Calculated properties

- Si3As4 in No. 215: r²SCANh static dielectric constant 13
- ZnSb2F8 in No. 12, element: F, site: F2: the Bethe-Salpeter equation for an X-ray absorption spectrum (on r²SCAN's bands) (remark: at one of F's 3 sites) BSE-calculated cross-section σ at the first peak of the fluorine K-edge NEXAFS spectrum 2.02 Mb
- GaLiO2 in No. 33, bands: hse06, direction: fastest, kelvin: 300, field: 100, length: 50, alpha: 0.93: ensemble Monte Carlo (on r²SCAN's valleys corrected by HSE06, with an input set by hand) (remark: with an input chosen by hand) maximum electron drift velocity 1.873 10⁷ cm/s, field E at which electron v_d reaches 90% of v_max 560 kV/cm, field strength at which the electron drift velocity v_d peaks 920 kV/cm, electron velocity roll-off from the peak field E_p to 2E_p 22 %, v_drift (electrons, F = 100 kV/cm) 0.97 10⁷ cm/s, average energy per electron in an electric field of 100 kV/cm 0.056 eV
- Au2CaO4 in No. 88: r2SCAN magnetic moment per atom 0.0 μ_B/atom
- Sn6SiO8 in P63mc: r²SCAN+rVV10 formation energy from the elements -1.7 eV per atom
- Ca3Pd2Ga2 in Pbcm: r²SCAN, with independent particles imaginary part of the film's refractive index at 193 nm 1.33, index of refraction of the film at 193 nm 1.07
- Zn4Te3S in R3m: r2SCAN shear modulus G 26 GPa, Young's modulus E 68 GPa
- Y3AsSe2 in No. 12: r2SCAN V/N 24 Å3/atom
- MgV2TeO7 in P-1: r2SCAN shear modulus G 41 GPa, Young's modulus E 105 GPa
- GeTe2 in No. 122: r²SCAN+rVV10 shear modulus G 10 GPa, Young's modulus E 24 GPa
- V2Ca2O7 in No. 2: r2SCAN a-axis lattice thermal conductivity at 300 K (r2SCAN, phonon BTE) 2.71 W m⁻¹ K⁻¹, r2SCAN lattice thermal conductivity κ_L in the b direction at 300 K from the phonon Boltzmann equation 2.30 W m⁻¹ K⁻¹, κ_L along c at 300 K (r2SCAN-BTE) 2.14 W m⁻¹ K⁻¹, Λ_50 at 300 K (phonon BTE, r2SCAN) 8.4 nm, directionally averaged lattice thermal conductivity κ_l at 300 K for a monoisotopic composition (Peierls–Boltzmann equation, r2SCAN) 2.44 W m⁻¹ K⁻¹, four-phonon (4ph) share of scattering among the phonons responsible for heat transport at 300 K from the Peierls–Boltzmann equation in r2SCAN 12.9 %
- Nb3Bi4LiO14 in No. 15, (111)-oriented surface: r²SCAN+rVV10 (remark: perhaps lowered by a distortion) surface energy per unit area 1.0 J m⁻²
- Ni16Co13 in No. 217: r2SCAN proportion of the positive part of the thermal expansion coefficient α at 300 K cancelled by phonons with Grüneisen parameter γ < 0, from the r2SCAN functional 0.00 %, direction-averaged CLTE at 300 K (full QHA with r2SCAN) 12.1 ppm/°C, thermally induced film stress on silicon per unit temperature difference (from the r2SCAN expansion coefficient) 2.44 MPa/K
- Sc4AsTe3 in No. 65: r2SCAN bulk modulus B_0 71 GPa
- ordered Cs0.5Rb0.5SH in No. 87: r²SCAN+rVV10 formation energy from the elements -0.9 eV per atom
- CuGd3O6 in No. 2, temperature: 300: r²SCAN+U four-phonon contribution to the total scattering rate of heat-carrying phonons at 300 K (BTE, r2SCAN+U) 12.5 %, r2SCAN+U BTE phonon MFP at 50% thermal conductivity accumulation at 300 K 18.8 nm
- NiMgLa2O6 in No. 12: the Bethe-Salpeter equation for an X-ray absorption spectrum (on r²SCAN's bands) (remark: at one of O's 2 sites) BSE-calculated cross-section σ at the first peak of the oxygen K-edge NEXAFS spectrum 1.72 Mb
- PbSc3S in No. 63: r2SCAN mass per unit volume 5.72 g/cm3, energy relative to competing phases 17 meV atom⁻¹, E_coh 4.72 eV per atom, D(E_F) 0.76 per eV per atom
- Sc2O3 in No. 167: r2SCAN V/N 12 Å3/atom [measured: Sc2O3 (Ia-3): volume = 11.89 Å³/atom (296 K, diffraction)]
- ordered BeGe0.5Si0.5N2 in No. 82: r2SCAN V/N 9 Å3/atom
- CdTi4C3 in No. 194: r2SCAN shear modulus G 107 GPa, Young's modulus E 263 GPa
- Tb2SrO4 in No. 62: r2SCAN mass per unit volume 7.53 g/cm3, energy relative to competing phases -6 meV atom⁻¹
- AlBaGeF in No. 129: r2SCAN V/N 22 Å3/atom
- Zn2MgTe3 in No. 36: r²SCAN+rVV10 V/N 30 Å3/atom
- cubic Laves phase V2Hf: PBEsol magnetic moment per atom 0.0 μ_B/atom
- ZrSiTe in No. 129: r²SCAN+D4 signed spin polarisation of the current (majority +, minority −) 0.00 %, v_F (rms) 7.15 10⁵ m/s, ħω_p,a 4.19 eV, ω_p (E ∥ b) 4.19 eV, plasma frequency ω_p along c 1.32 eV, lowest plasma frequency ω_p along any direction 1.32 eV
- zinc-blende CdSe in F-43m, temperature: 300: HSE06 HSE06 κ_ph(300 K) along the crystallographic c axis from the Peierls–Boltzmann equation 10.19 W m⁻¹ K⁻¹ [measured: CdSe (hexagonal, P63mc): thermal conductivity = 6.9 W/(m K) (single crystal, along c)]
- GaPdHo in No. 62: PBEsol, from the Fermi surface ⟨ω_p⟩ 4.00 eV
- HgCu2SiTe2Se2 in No. 42: r2SCAN magnetic moment per atom 0.0 μ_B/atom
- ZnLi2SiS4 in No. 82: r²SCAN+rVV10 formation energy from the elements -1.2 eV per atom
- ilmenite NaBiO3 in R-3: strained cells' levels (r²SCAN, without spin-orbit coupling) deformation potential constant for holes 1.5 eV
- ZnAl2GeN4 in Pmn21: r2SCAN static dielectric constant 9